{"compound": "hexagonal NaGeCl3", "space_group": "P63", "method": "rev-vdW-DF2", "cell volume per atom [Å3/atom]": 26.6}
{"compound": "SrHBr", "space_group": "P4/nmm", "experimental value": "volume 21.99 Å³/atom (diffraction)", "method": "r2SCAN", "cell volume per atom [Å3/atom]": 21.8}
{"compound": "hexagonal Ti3Pb", "space_group": "P63/mmc", "system": "NSP calculation", "method": "r2SCAN", "cell volume per atom [Å3/atom]": 18.4}
{"compound": "monoclinic Gd2Mo2C3", "space_group": "C2/m", "experimental value": "volume 15.07 Å³/atom (293 K, diffraction)", "method": "r2SCAN", "cell volume per atom [Å3/atom]": 15.1}
{"compound": "orthorhombic BaCaThO4", "space_group": "Pmc21", "method": "r2SCAN", "cell volume per atom [Å3/atom]": 17.3}
{"compound": "V11Ir2Si3", "space_group": "Pmm2", "method": "r2SCAN", "cell volume per atom [Å3/atom]": 13.0}
{"compound": "TbOCl", "space_group": "P4/nmm", "method": "PBE", "cell volume per atom [Å3/atom]": 17.4}
{"compound": "tetragonal Rb3Pd4F12", "space_group": "P4/mmm", "method": "r2SCAN", "cell volume per atom [Å3/atom]": 15.9}
{"compound": "ZrTiFe2Co4", "space_group": "P4/mmm", "method": "r2SCAN", "cell volume per atom [Å3/atom]": 13.2}
{"compound": "orthorhombic MnFeO2(OH)2", "space_group": "Fdd2", "method": "r²SCAN+U", "cell volume per atom [Å3/atom]": 8.3}
{"compound": "monoclinic Na2CdO2", "space_group": "P21/c", "method": "r2SCAN", "cell volume per atom [Å3/atom]": 14.3}
{"compound": "Cs2Al2O(AsO4)2", "space_group": "P-1", "experimental value": "volume 17.66 Å³/atom (295 K, diffraction)", "method": "r2SCAN", "cell volume per atom [Å3/atom]": 17.8}
{"compound": "Rb2CaPbBr6", "space_group": "C2/m", "method": "r²SCAN+rVV10", "cell volume per atom [Å3/atom]": 34.3}
{"compound": "orthorhombic PdSi2S5", "space_group": "Amm2", "method": "optB86b-vdW", "cell volume per atom [Å3/atom]": 21.8}
{"compound": "monoclinic Ca3OsO6", "space_group": "P21/c", "method": "r2SCAN", "cell volume per atom [Å3/atom]": 12.7}
{"compound": "monoclinic NaSrCuC4", "space_group": "Cm", "method": "r2SCAN", "cell volume per atom [Å3/atom]": 16.9}